First-principles data

compound & symmetry & system & theory & remark & result & experiment \\
\hline
an isolated pair of neutral C and Ca atoms & - & lowest electronic state found, relative to the separate atoms & scalar-relativistic ωB97M-V & not checked against measurements & interaction potential at an internuclear distance of 1.4 Å 3.116 eV; interaction potential at an internuclear distance of 1.5 Å 1.720 eV; interaction potential at an internuclear distance of 1.6 Å 0.779 eV; interaction potential at an internuclear distance of 1.8 Å -0.466 eV; interaction potential at an internuclear distance of 2 Å -1.610 eV & - \\
SiO$_2$(101) (α-cristobalite, single SiOH: 4.9 nm⁻²) & - & surface O atom (bonded to Si, and to S of the adsorbate; 1.2 Å below the adsorbate-free surface's top heavy atom) beside adsorbed atomic S, coverage = 0.61/nm2 & HSE06 ΔSCF on r2SCAN+rVV10 geometries & its lab check passed, but had no case like this; at best metastable, as a reacted form is lower; a bond of the surface opens & O 1s BE (vs. E$_{vac}$ of the adsorbate-free surface, one-point calibration to experiment) 538.06 eV; O 1s chemical shift referenced to the substrate's own O 1s line 0.11 eV & - \\
Ta(CH$_3$OH)(NH$_2$)(ads) → Ta(NH$_2$)(ads) + CH$_3$OH(ads) on ε-TaN(10-11) (N termination) & - & - & RPBE//rev-vdW-DF2 & this method puts whole depositions too far uphill & energy of reaction with all species adsorbed separately -0.03 eV & - \\
amorphous Ta2O5 with 4.7 OH per nm² & - & reaction [C4H9S]* + HfCl4 → Cl* + [C4H9S]HfCl3 at a full inhibitor layer of butanethiol (bound by BuSH + OH* → C4H9S* + H2O; 3.1 per nm²), 1.27 nm² cell & rev-vdW-DF2//r2SCAN+rVV10 & not checked against measurements; a lower path may exist; from a constrained structure, not a true saddle; one patch of a glass that a learned potential made; the products lie above the transition state; the slab has a lower form; the top may be a constrained point on the way into the layer & transition-state energy relative to the separated reactants -0.23 eV & - \\
the reaction C2H4* → 2 CH2* on Si-terminated CoSi2(111) & - & - & r2SCAN+rVV10//rev-vdW-DF2 & the same calculation in rev-vdW-DF2 missed its lab check; the barrier may be too low, as DFT didn't follow the whole path & forward activation barrier from the adsorbed reactant 0.71 eV; apparent activation energy relative to the gas-phase reactant -0.37 eV & - \\
AlN (wurtzite), Mg content 8.33% and Hf content 8.33% of cation sites & - & (0001) film, ε$_{xx}$ = ε$_{yy}$ = 0%, single SQS cell (Al$_{40}$Mg$_4$Hf$_4$N$_{48}$) & r2SCAN+rVV10 & not checked against measurements & c-axis longitudinal speed of sound under open-circuit conditions 9.17 km/s & - \\
alpha-GeTe & R3m & Be on Ge's site & DD-RSH-CAM & this method missed its lab check & stable dopant charge state q (the only one) 0.00 e & - \\
P at a Σ = 13 (431)[-111] symmetric tilt GB in body-centred cubic Mo & - & A = 1.01 nm² per solute & r2SCAN & not checked against measurements & segregation energy to the free surface, referenced to a substitutional solute in bulk Mo, most favourable site on either fracture surface (negative favours segregation) -2.79 eV & - \\
gaseous PH2(OEt) & - & - & PBE0-D3(BJ) & - & P-H bond distance, center to ligand 1.433 Å; P-O bond distance, center to ligand 1.634 Å; q(P) of the central atom, IAO 0.49 e; net atomic charge of the central phosphorus atom by Bader partitioning 1.81 e & - \\
gallium(III) arsenide (GaAs) & F-43m & [11-2] shear on (111) at fixed hydrostatic p = 4 GPa, other σ$_{ij}$ relaxed, σ and ε taken with respect to the unsheared state at p & RPBE & - & shear stress based on instantaneous area at a shear strain γ of 1.4% 0.47 GPa; shear stress based on instantaneous area at a shear strain γ of 3.5% 1.13 GPa; shear stress based on instantaneous area at a shear strain γ of 7% 2.12 GPa; shear stress based on instantaneous area at a shear strain γ of 10.5% 2.96 GPa; shear stress based on instantaneous area at a shear strain γ of 14% 3.65 GPa; shear stress based on instantaneous area at a shear strain γ of 17.5% 4.20 GPa & - \\
scission of surface-bound CF$_3$C(O)$_2$CHC(CF$_3$)O into surface-bound CHC(CF$_3$)O and CF$_3$C(O)O on Ru(0001) & - & - & harmonic transition-state theory on r2SCAN+rVV10//rev-vdW-DF2 & the same calculation in rev-vdW-DF2 missed its lab check on barriers & log10 k$_f$(200 °C) in s⁻¹ 6.7; log10 k$_f$(300 °C) in s⁻¹ 7.9; log10 k$_f$(400 °C) in s⁻¹ 8.7; log10 of the site-normalized backward rate constant in s⁻¹ at unit coverages, 300 °C 0.1 & - \\
adsorbed AlCl3 on hydroxylated anatase-TiO2(001), 4.7 terminal OH/nm² & - & coverage 0.78 per nm², intact & r2SCAN+rVV10 & the real surface's reconstruction is left out & net Bader charge of the adsorbate 0.05 e; vacuum-level change caused by the adsorbate 0.75 eV & - \\
chlorine-on-oxygen substitutional defect in amorphous indium-gallium-zinc oxide (In:Ga:Zn molar ratio of 1:2:1) & - & O site originally coordinated by two Ga (1.84, 1.93 Å), In (2.10 Å) and Zn (2.30 Å), E$_F$ at the CBM, referenced to ½Cl$_2$ and ½O$_2$ & HSE06 (relaxed in HSE06) & a learned potential made the glass; not checked against measurements; one site in one model; includes a lasting rearrangement of the glass & defect formation energy, q = +1 2.32 eV & - \\
hydrogenated amorphous silicon carbide (SiC:H) with 42% H (modelled as Si40C44H60) & - & reaction Si-C + H2 → Si-H + H-C of one molecule with one Si-C bond, at one 1.94 Å bond picked for a low transition state, with the attacked Si bonded to 3 C and 1 Si, and the leaving C to 1 H and 3 Si at angles of 105°, 111° and 112° to the bond & r2SCAN on r2SCAN+rVV10 geometries & barely checked against measurements; the glass is a bond-switching model; other bonds change too; probably about 0.2 eV too low, to judge by coupled cluster on molecules & saddle-point energy (isolated molecule + pristine glass taken as zero) 2.09 eV; barrier height from the molecule's lowest-energy configuration adjacent to the bond 1.26 eV & - \\
Pd$_{13}$Tl$_9$ & P-3m1 & structure optimized with r2SCAN & r2SCAN + spin-orbit coupling & - & ⟨v$_F$⟩ 4.72 ×10⁵ m/s & - \\
initial complex formed between TaCl$_5$ and SiCl$_2$ in the gas phase en route to the insertion product Ta(SiCl$_3$)Cl$_4$ & - & singlet spin state & ωB97X-D3(BJ) & - & ΔS(298 K, 1 bar) relative to separated reactants -166.3 J/(mol K); r(Ta–Cl) for the extra bond linking the two reactants 2.53 Å; Mayer bond order of the additional Ta–Cl bond between the two reactants 0.58; Σq_Hirshfeld (atoms of reactant 1) 0.02 e & - \\
3C-carborundum & - & substitutional gallium on the carbon site, q = +2, S = 3/2, without phonon–carrier scattering, n$_{def}$ = 1×10²⁰ cm⁻³ & PBEsol (partly with r2SCAN force constants) + T-matrix and Boltzmann transport & the same calculation in r2SCAN missed its lab check on dopants that give free carriers; the defect's scattering is probably a little low; leaves out scattering by the defect's spin or reorientation; from a small supercell, whose images affect the defect strongly & average phonon-defect scattering rate at 2 THz due to force-constant changes only 0.27 ns⁻¹; average phonon-defect scattering rate at 3 THz due to force-constant changes only 1.5 ns⁻¹; average phonon-defect scattering rate at 4 THz due to force-constant changes only 6.0 ns⁻¹; average phonon-defect scattering rate at 6 THz due to force-constant changes only 210 ns⁻¹; average phonon-defect scattering rate at 8 THz due to force-constant changes only 150 ns⁻¹; average phonon-defect scattering rate at 12 THz due to force-constant changes only 110 ns⁻¹ & - \\
gaseous Ga(NMe2)2 & - & name: bis(dimethylamido)gallium & CCSD(T)//ωB97X-D3(BJ) & not checked against measurements & ionisation energy (vertical) 7.05 eV; adiabatic ionisation energy 6.19 eV; E(neutral) − E(anion) with both at the neutral equilibrium geometry 1.14 eV; electron affinity E(optimized neutral) − E(optimized anion) 1.65 eV; VDE of the anion 2.01 eV & - \\
wz-Al$_{0.75}$Sc$_{0.25}$N with Si and compensating vacancies on 12.5% and 4.17% of the cation lattice sites, respectively & - & zero stress, single Al$_{28}$Sc$_{12}$Si$_6$N$_{48}$ SQS, homogeneous polarization switching via the nonpolar h-BN-like phase & PBEsol & not checked against measurements & ferroelectric switching energy barrier 142.7 meV per formula unit; ΔE between final and initial polarization states, E$_{final}$ − E$_{initial}$, with dopants kept on their original sites 24.4 meV per formula unit; half the switched polarization along c 113.5 μC cm⁻² & - \\
gaseous SiH(NMe2)2⁺ & - & cation of: bis(dimethylamido)hydridosilicon & ωB97M-V//ωB97X-D3(BJ) & - & multiplicity of the electronic ground state 1 & - \\
hcp Re & P63/mmc & - & PBEsol & not checked against measurements; the lattice has imaginary phonons at 295 K in one or more functionals & λ 0.667; transport e-ph coupling strength in the a direction, λ$_{tr}$,a 0.611; c-axis transport electron–phonon coupling constant 0.694; logarithmically averaged phonon energy ħω_log 15.5 meV & electron–phonon coupling constant = 0.46 (by McMillan's formula, McMillan formula from Tc and Debye temperature) \\
CrB-type HfAl & Cmcm & - & r2SCAN + spin-orbit coupling & not checked against measurements & λ 0.434; transport e-ph coupling strength in the a direction, λ$_{tr}$,a 0.569; λ$_{tr}$ along the b axis 0.460; c-axis transport electron–phonon coupling constant 0.453; logarithmically averaged phonon energy ħω_log 13.5 meV & - \\
gas-phase reaction TeCl(SMe) → TeCl + SMe & - & - & a collision-limit estimate on PBE0-D3(BJ) & not checked against measurements; spin-orbit coupling is treated only roughly & log10 k$_∞$ (s⁻¹), upper bound, 200 °C -6.9; log10 k$_∞$ (s⁻¹), upper bound, 300 °C -2.7; log10 k$_∞$ (s⁻¹), upper bound, 400 °C 0.2 & - \\
amorphous Al$_2$O$_3$ with 7.2 × 10¹⁴ F atoms/cm² & - & reaction F* + RuO4 → RuO4F* (bound by one of its O in the place of that F), 1.11 nm² supercell & r2SCAN+rVV10 & one patch of a glass that a learned potential made; the slab has a lower form & newly formed Ru-F bond length in the product 2.33 Å; newly formed O-Al bond length in the product 1.84 Å & - \\
Os$_2$Al$_3$ & I4/mmm & Al randomly substituted for Os, 15% of Os sites, equivalent to 6.0 per 100 total lattice sites & PBEsol & - & typical d$_{NN}$(Os–Os) 3.07 Å; typical nearest-neighbor distance from Os to Al 2.52 Å; typical d$_{NN}$(Al–Al) 2.65 Å & - \\
Se-substituted ZnO (P63mc, O-site dopant fraction 6.25%, dopant concentration 2.6×10²¹ cm⁻³) & - & without spin-orbit coupling, periodic arrangement of neutral dopant atoms, undoped bulk r2SCAN cell dimensions & HSE06 on r2SCAN geometries & not checked against measurements; the valence band edge is ill-defined & calculated mean energy of the second-lowest Se p level in the gap (above the valence band edge) 0.780 eV; calculated bottom of the second-lowest Se p level in the gap (above the valence band edge) 0.710 eV; calculated top of the second-lowest Se p level in the gap (above the valence band edge) 0.960 eV; filling of the second-lowest Se p level in the gap 100 %; share on Se of the second-lowest Se p level in the gap 38 % & - \\
Al3Sc & Pm-3m & Mn on Sc's site at the superlattice intrinsic stacking fault on (111), with a shift of 1/3[-1-12] & r2SCAN & - & manganese Bader net charge at the nearest site to the fault plane 0.04 e; distance between manganese and its closest atom, for Mn on the site nearest the fault plane 2.772 Å; Bader charge on Mn in the bulk-like region far from the fault 0.07 e; distance between Mn and its closest neighboring atom, far from the fault 2.831 Å; ΔV$_{rel}$ at a site remote from the fault plane -6.6 Å^3 & - \\
gaseous [BCl2(SMe)]2 & - & - & PBE0-D3(BJ) & - & B-Cl bond distance, center to ligand 1.798 Å; B-S bond distance, center to ligand 1.978 Å; q(B) of the central atom, IAO -0.07 e; net atomic charge of the central boron atom by Bader partitioning 1.79 e; central atom–central atom distance 2.644 Å & - \\
indium zinc oxide (amorphous, 2 In per 1 Zn) & - & In atom (bonded to 5 O; 3.16 Å from the defect) at an O vacancy holding one H (charge -1; as H on metal; the missing O was bonded to 3 In and 1 Zn; nearest metals In at 1.8 Å, In at 2.0 Å, Zn at 2.1 Å, In at 3.2 Å and In at 3.4 Å) & HSE06 on r2SCAN geometries & such values missed their lab check, which had only other elements; a learned potential made the glass; it may ionize in a larger cell; metals trap two of the electrons, and in HSE06 such forms are almost never as stable as charge +1; includes a lasting rearrangement of the glass; the sign means little, as η is near 1 & ¹¹⁵In nuclear quadrupole coupling constant (C_Q) -341 MHz & - \\
an N vacancy near the interface of Si3N4 on Si(111) & - & 4.2 Å into the amorphous Si3N4 from interface 2, at a site bonded to 3 Si, Fermi level at the VBM of Si, against N2 molecules & r2SCAN & one site in one model; includes a wider rearrangement of the stack; not converged with the cell's size; not checked against measurements & formation energy (q = 0) 2.59 eV; formation energy (q = -1) 3.98 eV & - \\
a single Co adatom on Cu(100) with Sn in a quarter of its top layer & - & - & r2SCAN+rVV10 & the added element's arrangement is assumed & adatom–Cu bond length (shortest) at the lowest-barrier diffusion transition state 2.25 Å; transition-state height above the clean surface's topmost atom, for the lowest-barrier hop 1.43 Å; Bader partial charge at the lowest-barrier hop's transition state 0.19 e; magnitude of the adatom's Hirshfeld magnetic moment (spin only) at the easiest hop's transition state 2.10 μB & - \\
Si-substituted Pbca ZrO$_2$ (antipolar orthorhombic), Si/(all cations) = 6.25% & - & in-plane cell vectors of the polar phase's (001) plane scaled by -3% biaxial strain, own orientation of lowest energy, one special quasi-random Zr$_{30}$Si$_2$O$_{64}$ cell & HSE06 on r2SCAN+rVV10 geometries & not checked against measurements & highest occupied level relative to that of the polar Pca2_1 film, aligned at the anions 0.01 eV; conduction band minimum relative to that of the polar Pca21 film (aligned at the anions) -0.25 eV & - \\